DFT results

metacinnabar (HgS)
functional: r²SCAN
B<sub>0</sub>: 58 GPa
experiment: HgS (phase not stated): bulk modulus = 68.6 GPa

rocksalt SnS (No. 225)
functional: optB88-vdW
B<sub>0</sub>: 57 GPa
experiment: SnS (Pnma): bulk modulus = 36.6 GPa (synchrotron powder XRD under pressure)

CuPt-ordered InGaSb2 (R3m)
functional: MACE-MPA-0+D3(BJ) (machine-learned potential)
B<sub>0</sub>: 48 GPa

In<sub>2</sub>GaSb<sub>2</sub>As (No. 44)
functional: PBE+D3(BJ)
B<sub>0</sub>: 47 GPa

NaBr (No. 225), constrained to the AgBr lattice
functional: r²SCAN
B<sub>0</sub>: 33 GPa
experiment: unstrained NaBr (Fm-3m): bulk modulus = 20 GPa (298 K)

ordered Ge<sub>0.5</sub>Sn<sub>0.5</sub>O<sub>2</sub> (No. 65)
functional: GGA-PBE
B<sub>0</sub>: 170 GPa

Zr<sub>3</sub>Al (No. 223)
functional: r²SCAN
B<sub>0</sub>: 101 GPa

Pt
functional: MEAM (force field)
B<sub>0</sub>: 289 GPa
experiment: bulk modulus = 282.7 GPa (298 K)